DFT results

CuIn2Al3O8 (space group Cm) by MACE-MPA-0 (machine-learned potential) → K0 158 GPa
trigonal NbSn₂S₃Se₃ (space group P3m1), under 0.5 GPa by DFT-PBEsol → near-Fermi-level density of states (DOS, window half-width ≈ 0.2 eV) 0.264 states/eV per atom
orthorhombic AlB₃N₄ (space group Pmm2), under 1 GPa by GFN1-xTB (tight binding) → mean atomic volume 11 Å³ per atom
tetragonal SrPbSn₂O₆ (space group P4/mmm) by SevenNet-0 (machine-learned potential) → shear modulus (VRH average) 78.87 GPa, Young's modulus E in the Hill approximation 200.2 GPa, C11 270.3 GPa, C12 82.10 GPa, C13 81.43 GPa, C33 268.5 GPa
Bi2TaSbO8 (space group Cmmm) by DFT-r2SCAN → mean atomic volume 14 Å³ per atom
tetragonal Fe₂CoPd₂ (space group I4mm) by PET-OMat-S (machine-learned potential) → mean atomic volume 13 Å³ per atom
AlB2-type MoB₂ by DFT-PBE → near-Fermi-level density of states (DOS, window half-width ≈ 0.2 eV) 0.498 states/eV per atom, average Fermi velocity 6.407 10⁵ m/s, energy difference ΔE with respect to the P63/mmc phase 149.6 meV/atom
tetragonal RuCoSi₂ (space group P4/mmm) by DFT-PBEsol → directionally averaged resistivity–mean free path product 12.40 10⁻¹⁶ Ω m², basal-plane ρλ 9.889 10⁻¹⁶ Ω m², product of resistivity and electron mean free path along the c direction 25.26 10⁻¹⁶ Ω m², Hill-averaged Poisson ratio 0.343, polycrystalline longitudinal elastic wave velocity vl 6.923 km s⁻¹, transverse acoustic velocity vT in polycrystalline form 3.388 km s⁻¹
Co3Cu3Ni2 (space group Pmm2) by PET-OMat-S (machine-learned potential) → shear modulus (VRH average) 71.08 GPa, Young's modulus E in the Hill approximation 188.3 GPa, Hill-averaged Poisson ratio 0.325, polycrystalline longitudinal elastic wave velocity vl 5.514 km s⁻¹, transverse acoustic velocity vT in polycrystalline form 2.808 km s⁻¹, Debye temperature from elastic constants 419.1 K
hexagonal CoAl₃ (space group P-6m2) by PET-OMat-S (machine-learned potential) → C11 139.2 GPa, C12 77.58 GPa, C13 63.34 GPa, C33 142.5 GPa, C44 -12.60 GPa
monoclinic W₄SeTe₇ (space group Pm) by PBE+D3(BJ) → mean atomic volume 24 Å³ per atom
Mn3AgN (space group P-4m2) by DFT-PBEsol → near-Fermi-level density of states (DOS, window half-width ≈ 0.4 eV) 0.836 states/eV per atom, maximum site-projected spin moment 2.892 μB [lab value: Mn3AgN (Pm-3m): ordered moment = 3.1 μB (powder, for Mn, 4.2 K, neutron diffraction)]
rhombohedral Na₄TiSiF₁₂ (space group R-3m) by MACE-MPA-0 (machine-learned potential) → mean atomic volume 13 Å³ per atom
vacancy-ordered double perovskite Cs₂TeCl₆, biaxially strained by +2% in the (001) plane, cell otherwise fixed by DFT-PBEsol (remark: doubtful) → reciprocal of the direction-averaged inverse hole effective mass 2.606 m_e
tetragonal Sn₂TeS (space group P4/mmm) by DFT-PBE → mean atomic volume 29 Å³ per atom
reidite (ZrSiO₄) (space group I4₁/a), biaxially strained by +2% in the (100) plane, cell otherwise fixed by DFT-r2SCAN (remark: doubtful) → effective mass of electrons 3.87 m_e
tetragonal Ba₂ZrSnO₆ (space group P4/mmm) by DFT-PBEsol → K0 159 GPa
MnAl2TiO6 (space group R3) by PET-OMat-S (machine-learned potential) → C44 79.03 GPa, Hill-averaged Poisson ratio 0.294, polycrystalline longitudinal elastic wave velocity vl 8.433 km s⁻¹, transverse acoustic velocity vT in polycrystalline form 4.551 km s⁻¹, Debye temperature from elastic constants 703.8 K
hexagonal Sc₂AgSnN₄ (space group P-6m2) by SCAN (remark: doubtful: it includes the strain energy of another functional's geometry) → ΔEf -0.7 eV atom⁻¹
trigonal PdNiIn₃ (space group P3m1) by DFT-PBE → mean atomic volume 20 Å³ per atom
hexagonal NaNbNCl (space group P-6m2) by DFT-PBE (remark: doubtful: the k-mesh, or the interpolation on it, may be too coarse) → near-Fermi-level density of states (DOS, window half-width ≈ 0.2 eV) 0.506 states/eV per atom
trigonal Cu₂RhPt (space group P3m1) by optB88-vdW → near-Fermi-level density of states (DOS, window half-width ≈ 0.2 eV) 0.997 states/eV per atom, spin polarization ratio near the Fermi energy -9.46 %, maximum site-projected spin moment 0.323 μB
orthorhombic TaMoIr₃Co₃ (space group Amm2) by MACE-MPA-0 (machine-learned potential) → ΔEf -0.3 eV atom⁻¹
trigonal InScN₂ (space group P3m1) by DFT (LDA) → ΔEf -1.1 eV atom⁻¹